DFT results

WVO₄ (Cmmm, No. 65) (antiferromagnetic order between adjacent (010) planes) was studied in vdW-DF2, where its computed energy gap equals 0.0 eV.
NaCl-type lanthanum bismuthide was studied in hybrid DFT (HSE06), where its computed energy gap equals 0.0 eV. Measurements on LaBi (Fm-3m) find a band gap of 0 eV (NaCl type, a metal, no gap).
MgCdInGa3O8 (R3m) was studied in HSE06@PBE, where its computed energy gap equals 3.5 eV.
Within DFT (PBE), pyrite-type PtP2 (Pa-3) (+3% biaxial strain in the (001) plane) is found to have a computed energy gap of 0.9 eV.
Within HSE06@PBE, YInGa2O6 (P-3m1) (+1.5% biaxial strain in the (0001) plane) is found to have a computed energy gap of 3.4 eV.
titanium dioxide (TiO₂) (P4₂/nmc, No. 137) (same cell size and shape as HfO₂) was studied in GW (G₀W₀@PBE), where its computed energy gap equals 2.9 eV. Experiment gives TiO2 (TiO2(B)) a band gap of 3.0 eV (n-type).
Within DFT (r2SCAN), silver carbonate (Ag₂CO₃) (P2₁/m, No. 11) (-2.4% uniaxial strain parallel to [010]) is found to have a computed energy gap of 0.9 eV. When unstrained Ag2CO3 (monoclinic, P21/m) is measured, the band gap is 2.5 eV.
Ru₂Co₂PdNi₃ (Pmm2, No. 25) was studied in DFT (r2SCAN), where its computed energy gap equals 0.0 eV.
Within DFT (r2SCAN), a sheet of cadmium fluoride (CdF₂) (strained +1% along both in-plane axes) is found to have a computed energy gap of 4.6 eV.
WMo3O12 (Pm) was studied in rVV10, where its computed energy gap equals 1.4 eV.
WMo₃S₇Te (P3m1, No. 156) was studied in GFN1-xTB (tight binding), where its computed energy gap equals 0.7 eV.
Within HSE06@PBE, Rb₂Au₂Zr₂PN₃ (Fmm2, No. 42) is found to have a computed energy gap of 1.1 eV.
Within DFT (PBEsol), Pb₂SnZr₃O₉ (P-3m1, No. 164) is found to have a computed energy gap of 2.2 eV.
W (Im-3m) (-1% biaxial strain in the (001) plane) was studied in SCAN, where its computed energy gap equals 0.0 eV. Experimentally, unstrained W (Im-3m) has a band gap of 0 eV (a metal, no gap).
Within HSE06@PBE, Hf₂ZrO₆ (Immm, No. 71) (P = 6 GPa) is found to have a computed energy gap of 5.6 eV.
wurtzite zinc selenide was studied in HSE06@PBE, where its computed energy gap equals 2.4 eV. When ZnSe (P63mc) is measured, the band gap is 2.8 eV (wurtzite, 0 K, direct).